Simulation summary

Task: estimate the r²SCAN result for Ca<sub>2</sub>CdPt<sub>2</sub> (Immm).
Answer: room-temperature resistivity 10.8 μΩ cm

Q: What does r²SCAN give for InRh<sub>2</sub>Tb (Fm-3m) (remark: 4f moments left out)?
A: The net magnetization is 0.00 μB/atom.

Q: What does HSE06 give for SnPO3F (Pnma)?
A: The calculated E<sub>gap</sub> is 4.91 eV.

Q: What does r2SCAN+rVV10 give for CaPtSi (Pnma)?
A: The cell volume per atom is 18.4 Å³ per atom.

Task: estimate the HSE06 result for Cs<sub>2</sub>F<sub>6</sub>HgTi (Fm-3m).
Answer: calculated E<sub>gap</sub> 3.24 eV

Q: What does HSE06 give for Hf<sub>2</sub>S<sub>6</sub>Ti (P-31m)?
A: The calculated E<sub>gap</sub> is 1.39 eV.

Q: What does HSE06 give for ordered Ga<sub>0.5</sub>Al<sub>0.5</sub>N (Pmm2)?
A: The calculated minimum direct band gap is 3.90 eV, the crystal density is 4.76 g/cm3 and the decomposition energy ΔE<sub>d</sub> (compound minus competing phases) is 21 meV per atom.

Q: What does r²SCAN give for vanadium pentasulfide (V<sub>2</sub>S<sub>5</sub>) (C2/m) (remark: the magnetic order is undecided)?
A: The net magnetization is 0.00 μB/atom.

Task: estimate the r²SCAN result for Tl3(CO3)F (P63/m).
Answer: net magnetization 0.00 μB/atom

Task: estimate the r²SCAN result for CNb<sub>2</sub>S MAX phase.
Answer: √⟨v_F²⟩ 5.36 10⁵ m/s and ratio of the second-smallest to the smallest plasma frequency 1.9

Q: What does r2SCAN+rVV10, from the optical spectrum give for HfSeTe<sub>2</sub> (P2<sub>1</sub>/m)?
A: The free-carrier plasma energy is 2.18 eV.

Q: What does PBEsol give for AsPd (Fm-3m)?
A: The E<sub>f</sub> is -0.13 eV/atom.

Task: estimate the DD-r2SCANH result for magnesium orthoborate (Mg<sub>3</sub>(BO<sub>3</sub>)<sub>2</sub>) (R-3c).
Answer: calculated E<sub>gap</sub> 8.18 eV

Q: What does r²SCAN give for NaLi2H3 (C2/m)?
A: The E<sub>f</sub> is -0.37 eV/atom.

Task: estimate the HSE06 result for cadmium diarsenide (CdAs<sub>2</sub>) (I4<sub>1</sub>22).
Answer: calculated E<sub>gap</sub> 0.93 eV
As measured, CdAs2 (I4122) has a band gap of 1.0 eV (298 K).

Task: estimate the r²SCAN result for BiNaTl<sub>2</sub> (Fm-3m).
Answer: width of the spectral range with hyperbolic behavior 0.00 eV, C* value in CIELAB colour space 7, L* 82, redness (a*) -1, colour coordinate b* -7 and minimum ħω_p over polarizations 1.71 eV

Q: What does HSE06 give for lithium aluminum hydride (LiAlH<sub>4</sub>) (P2<sub>1</sub>/c)?
A: The calculated minimum direct band gap is 5.49 eV.

Task: estimate the phonons alone in r2SCAN, at 300 K result for Ca<sub>2</sub>H<sub>6</sub>Rh (Fm-3m).
Answer: electron MFP at 300 K from r²SCAN 18.3 nm

Q: What does HSE06 give for KNaO<sub>3</sub>S<sub>2</sub> (P-3m1)?
A: The E<sub>f</sub> is -1.48 eV/atom.

Task: estimate the r2SCAN+rVV10 result for AgCs<sub>2</sub>F<sub>6</sub>Ga (P6<sub>3</sub>mc).
Answer: cell volume per atom 17.1 Å³ per atom

Task: estimate the r²SCAN result for cesium telluride (Cs<sub>2</sub>Te) (Pnma).
Answer: net magnetization 0.00 μB/atom

Task: estimate the r2SCAN+D4 result for AsIO<sub>7</sub>Te (Pc).
Answer: net magnetization 0.00 μB/atom

Q: What does PBEsol, quasi-harmonic to first order give for B<sub>2</sub>Ir<sub>5</sub>Mg<sub>2</sub>Ti (P4/mbm)?
A: The DFT-PBEsol average linear TEC in the range 300–1000 K is 8.1 10⁻⁶/K, the average linear thermal expansion coefficient at 300 K (PBEsol) is 7.4 10⁻⁶/K, the GGA-PBEsol mean Grüneisen coefficient at 300 K is 1.87 and the (∂P/∂T)_V at 300 K from PBEsol is 5.16 MPa/K.

Task: estimate the r2SCAN+rVV10 result for K<sub>2</sub>P<sub>2</sub>Si (Ibam).
Answer: E<sub>f</sub> -0.61 eV/atom

Q: What does r2SCAN+rVV10 give for CsPbF3 (R3m)?
A: The cell volume per atom is 21.8 Å³ per atom.
In experiments on CsPbF3 (Pm-3m), the volume is 21.77 Å³/atom (diffraction).

Task: estimate the r²SCAN result for GeKO<sub>4</sub>Rh (Pnma).
Answer: net magnetization 0.00 μB/atom

Q: What does a learned potential, which relaxed it where DFT didn't give for GaLiO<sub>2</sub>Ti<sub>2</sub> (R3m)?
A: The average atomic volume at the MLIP-relaxed geometry is 11.44 Å³ per atom, the formation energy from geometry optimization with a machine learning interatomic potential alone is -1.995 eV/atom and the MLIP hull distance at the MLIP-optimized geometry is 92 meV per atom.

Task: estimate the r2SCAN+rVV10, averaged at 300 K result for α-NaFeO2-type HfN<sub>2</sub>Sr.
Answer: mean hole effective mass m<sub>h</sub>* 0.53 m₀

Task: estimate the r²SCAN result for AlBe<sub>3</sub>LiS<sub>5</sub> (P2<sub>1</sub>).
Answer: total (electronic + ionic) dielectric constant 7.2

Task: estimate the self-consistent phonons (a learned potential corrected by r2SCAN, on DFT's structure as the potential relaxed it when warm) result for As<sub>4</sub>Ba<sub>3</sub>CuTa (Pmc2<sub>1</sub>) (temperature: 300).
Answer: minimum static SCPH frequency in the supercell at 300 K with a machine-learned potential corrected to r2SCAN 0 cm-1, static frequency of the softest cell-doubling mode at 300 K (SCPH, r2SCAN-corrected potential) 0 cm-1, lowest static optical phonon frequency at Γ (SCPH, r²SCAN-corrected potential, 300 K) 4 cm-1, SCPH static frequency of the lowest Γ-point optical mode (if polar) at 300 K with an r2SCAN-corrected MLIP 4 cm-1, SCPH anharmonicity parameter σ at T = 300 K with an interatomic potential corrected to the r2SCAN level 0.24 and F<sub>vib</sub>(300 K, SCPH, r2SCAN-corrected MLIP) -54.5 meV per atom

Q: What does r2SCAN+rVV10 with independent particles and HSE06's gap, at 589 nm give for potassium metaborate (KBO<sub>2</sub>) (R-3c) (gap: HSE06, wavelength: 589, thickness: 500)?
A: The refractive index at 589 nm (for photon energies below the direct gap) is 1.55 and the birefringence at 589 nm (if below the direct band gap) is 0.080.

Q: What does phonons alone in r2SCAN, at 300 K give for PtV<sub>7</sub> (Im-3m)?
A: The electron λ<sub>mfp</sub>(300 K) is 5.8 nm.